DFT results

Q: What does HSE06 + spin-orbit coupling give for holes in rock-salt SnTe (Fm-3m)?
A: The Seebeck coefficient at 900 K (doping 1e+18 per cm³) is 70 μV/K, the Seebeck coefficient at 900 K (doping 1e+19 per cm³) is 130 μV/K and the Seebeck coefficient at 900 K (doping 1e+20 per cm³) is 188 μV/K.

Q: What does r2SCAN+U and HSE06 give for SrCaCrNbO6 (Pc)?
A: The largest longitudinal e is 0.42 C/m², the largest longitudinal d is 2.1 pC/N, the largest shear d is 2.9 pC/N, the size of hydrostatic d is 0.3 pC/N, the largest longitudinal g is 10.5 mV m/N and the largest thickness coupling k2 is 0.3 %.

Q: What does hybrid DFT (HSE06) give for Na2H2P2O6·6H2O (C2/c)?
A: The electronic permittivity is 2.24, the refractive index is 1.50, the birefringence is 0.015, the reflectance below the gap is 0.040 and the electronic polarisability is 18.6 Å³ per formula unit.
In experiments on Na2H2P2O6(H2O)6 (phase not stated), the refractive index is 1.4855 (single crystal, at 589 nm, least principal value).

Task: estimate the DFT (r2SCAN) result for neodymium aluminate (NdAlO3) (R-3c) (for T = 300 K).
Answer: lattice thermal conductivity 7.8 W/(m K), isotopically pure lattice thermal conductivity 7.8 W/(m K), lattice thermal conductivity in 100 nm grains 6.2 W/(m K), lattice thermal diffusivity 2.7 mm²/s, isochoric heat capacity 2.88 MJ/(m³ K) and heat capacity weighted anharmonic linewidth percent of frequency 2.3
Measurements on NdAlO3 (R-3c) find a thermal conductivity of 7.5 W/(m K) (295 K).

Q: What does r2SCAN + spin-orbit coupling give for p-type conduction in 4H-silicon carbide?
A: The Seebeck coefficient at 300 K (doping 1e+18 per cm³) is 607 μV/K, the Seebeck coefficient at 300 K (doping 1e+19 per cm³) is 409 μV/K, the Seebeck coefficient at 300 K (doping 1e+20 per cm³) is 218 μV/K and the Seebeck coefficient at 300 K (doping 1e+21 per cm³) is 69 μV/K.

Task: estimate the HSE06 + spin-orbit coupling result for BiRe2O6 (C2/c).
Answer: undoped conductivity over relaxation time (third, 300 K) 9.2 ×10¹⁸ per Ω m s, undoped conductivity over relaxation time (third, 600 K) 9.5 ×10¹⁸ per Ω m s and undoped conductivity over relaxation time (third, 900 K) 9.7 ×10¹⁸ per Ω m s

Q: What does r2SCAN+rVV10 and r2SCAN give for LiTlHPO3 (C2) (remark: signs depend on the cell's orientation)?
A: The piezoelectric strain coefficient (d34) is -6.1 pC/N and the piezoelectric strain coefficient (d36) is -0.4 pC/N.

Task: estimate the r2SCAN+U result for SrMo(BO3)2 (R-3).
Answer: volume 11.8 Å³/atom

Q: What does r2SCAN+rVV10 give for Rb2P2S6 (Immm) (for T = 300 K)?
A: The frequency below which heat is carried (50%) is 36 cm-1 and the frequency below which heat is carried (90%) is 232 cm-1.

Q: What does DFT (r2SCAN) give for Ag2MgGaF7 (Imma)?
A: The volume is 12.9 Å³/atom.

Task: estimate the DFT (r2SCAN) result for BaLaZnNbO6 (P1).
Answer: strongest Raman line 752 cm-1, strongest Raman line percent of area 20, strongest Raman line efficiency 210 ×10⁻⁹ per cm per sr, total Raman efficiency 1100 ×10⁻⁹ per cm per sr and mean electronic permittivity 4.82

Q: What does r2SCAN + spin-orbit coupling give for electrons in LaInPO (R-3m)?
A: The highest power factor over relaxation time (300 K) is 12 ×10¹⁰ W/(m K² s), the highest power factor over relaxation time (600 K) is 28 ×10¹⁰ W/(m K² s) and the highest power factor over relaxation time (900 K) is 43 ×10¹⁰ W/(m K² s).